Simulation summary

PW91 predicts that Mo6C5 (space group C2/m, No. 12) (under biaxial strain of +0.8% in the (001) plane) has a N(E) within ~0.4 eV of E_F of 0.608 states/eV per atom. DFT (LDA) predicts that YScV2Si4S4 (space group I4mm, No. 107) (under biaxial strain of +1.6% in the (001) plane) has a N(E) within ~0.4 eV of E_F of 0.479 states/eV per atom. Measurements on unstrained CO2 (Pa-3) find a static permittivity of 2.12 (polycrystal, 96% dense, time-domain reflectometry). DFT (PBEsol) predicts that α-cristobalite-like carbon dioxide (space group P41212, No. 92) (under biaxial strain of -3.6% in the (001) plane) has a static ε_r of 6.6. BLYP predicts that tantalum (space group Im-3m, No. 229) (+0.8% uniaxial strain parallel to [110]) has a N(E) within ~0.2 eV of E_F of 1.439 states/eV per atom, a mean Fermi velocity ⟨v_F⟩ of 5.691 10⁵ m/s, a strain energy of 0.611 meV atom⁻¹ and a uniaxial stress σ (positive in tension) of 1.112 GPa. As measured, ScBiO3 (C2) has a volume of 13.73 Å³/atom (diffraction). PET-MAD-S 1.6 (machine-learned potential) gives ScBiO3 (space group P63/mmc, No. 194) a cell volume per atom of 15.3 Å3/atom. DFT (PBEsol) predicts that TaZr2W4Al (space group P4/mmm, No. 123) has a theoretical band gap of 0.00 eV. HSE06@PBE predicts that CaZn2As2 (space group P-3m1, No. 164) has a theoretical minimum direct band gap of 1.041 eV. MACE-MPA-0 (machine-learned potential) predicts that ordered Mg0.5Zn0.5SnO3 (space group R3, No. 146) has an elastic modulus C44 of 43.06 GPa, a Voigt-Reuss-Hill Poisson ratio ν_VRH of 0.326, a longitudinal acoustic velocity (polycrystalline average) of 6.131 km/s, an isotropic aggregate V_S of 3.113 km/s and a Θ_D (elastic) of 456.3 K. DFT (r2SCAN) predicts that ordered Zr0.4Ti0.6N (space group C2/m, No. 12) has a cell volume per atom of 10.6 Å3/atom. DFT (PBE) predicts that ordered Li0.5Na0.5TaO3 (space group R3, No. 146) has a ΔH_f of -2.68 eV per atom. r2SCAN+rVV10 gives KCo2Hg9 (space group P6/mmm, No. 191) a theoretical band gap of 0.00 eV. DFT (PBE) gives Ni2PCl (space group P-4m2, No. 115) a mass density of 4.793 g/cm³, a mean distance to the closest neighbouring atom of 2.215 Å, a cell parameter a of 3.108 Å, a cell length c of 6.592 Å and a mean distance between the nickel site and the 4 closest atoms of 2.267 Å. SevenNet-0 (machine-learned potential) gives TiNbO4 (space group P-4m2, No. 115) a lowest ω_opt(Γ) (< 0 if imaginary) of 48.13 1/cm. Experiment gives Co (Fm-3m) a volume of 11.13 Å³/atom (291 K, diffraction). DFT (PBEsol) predicts that cobalt (space group Fm-3m, No. 225) (Fmmm input geometry) has a cell volume per atom of 10.4 Å3/atom. When unstrained ZnTe (zinc blende, F-43m) is measured, the highest zone-centre phonon is 177 cm⁻¹ (single crystal, 300 K, off-resonance Raman). DFT (PBEsol) gives zinc-blende ZnTe (under biaxial strain of +3% in the (001) plane) (remark: without LO-TO splitting) a highest-frequency Γ mode without LO–TO splitting of 178 1/cm. DFT (r2SCAN) gives ordered SrHf0.5Ti0.5O3 (space group Pmm2, No. 25) a longest center-to-vertex distance in the Ti coordination polyhedron of 2.201 Å. PET-OMat-S (machine-learned potential) gives CsYAg8 (space group C2/m, No. 12) (remark: without LO-TO splitting) a highest-frequency Γ mode without LO–TO splitting of 154 1/cm. DFT (r2SCAN) predicts that Pt6GaPb (space group P4/mmm, No. 123) (under biaxial strain of +1.5% in the (100) plane, other dimensions fixed) has a N(E) within ~0.2 eV of E_F of 0.505 states/eV per atom, a strain energy of 9.496 meV atom⁻¹ and a mean in-plane normal stress in the tension-positive convention of 5.977 GPa. DFT (PBE) predicts that ordered Hg0.125Zn0.875Se0.125Te0.875 (space group Pm, No. 6) (+1% uniaxial strain parallel to [001]) has an electron effective mass of 0.06 m₀. PBE+U gives GdPtHg (space group Pnma) a maximum spin magnetic moment on a single atom of 6.930 Bohr magnetons. DFT (PBEsol) predicts that TaSiC2 (space group P3m1, No. 156) (under biaxial strain of -1% in the (0001) plane) has a strain perpendicular to the (0001) plane of 0.644 %. In experiments on unstrained Rb2PdI6 (Fm-3m), the volume is 38.87 Å³/atom (diffraction). PET-OMat-S (machine-learned potential) predicts that vacancy-ordered double perovskite rubidium hexaiodopalladate (+3% uniaxial strain parallel to [111]) has a cell volume per atom of 42.3 Å3/atom. DFT (PBE) predicts that GeSi2O6 (space group C2, No. 5) (+2.4% uniaxial strain parallel to [100]) has a longest center-to-vertex distance in the Si coordination polyhedron of 1.637 Å and a mean ε_trans of -0.444 %. MACE-MPA-0 (machine-learned potential) gives Zr2HfSnTe8 (space group P2/m, No. 10) (remark: without LO-TO splitting) a highest-frequency Γ mode without LO–TO splitting of 169 1/cm. HSE06@PBE gives ordered MoSe0.75Te1.25 (space group P3m1, No. 156) a theoretical minimum direct band gap of 1.270 eV. DFT (PBE) predicts that NiWO4 (space group P2/c) (no spin) has a total energy minus that of the run with ferromagnetic starting moments of 608.1 meV per Ni atom. vdW-DF-cx predicts that PbGeO3 (space group Pm-3m) (+2% uniaxial strain along [001], other dimensions held) has a strain energy of 3.674 meV atom⁻¹ and a uniaxial stress σ (positive in tension) of 4.843 GPa. WC predicts that MgHgSeTe (space group Pmm2) has an electron effective mass of 0.06 m₀. DFT (PBEsol) predicts that ordered Hf0.5Zr0.5Se2 (space group P21/m, No. 11) (-2% uniaxial strain parallel to [100]) has a hole eff. mass (directional harmonic avg.) of 0.272 m₀. DFT (r2SCAN) gives delta-tungsten mononitride a N(E) within ~0.2 eV of E_F of 0.500 states/eV per atom and a mean Fermi velocity ⟨v_F⟩ of 7.247 10⁵ m/s. DFT (PBEsol) predicts that Y6CoBr10 (space group P-1, No. 2) (-1% uniaxial strain parallel to [100]) has a cell parameter a of 7.088 Å. PET-OMAD-S (machine-learned potential) predicts that ZrTaGe2 (space group Pmm2, No. 25) (-1.6% uniaxial strain parallel to [010]) has a strain energy of 0.025 meV atom⁻¹ and a uniaxial stress σ (positive in tension) of -0.762 GPa.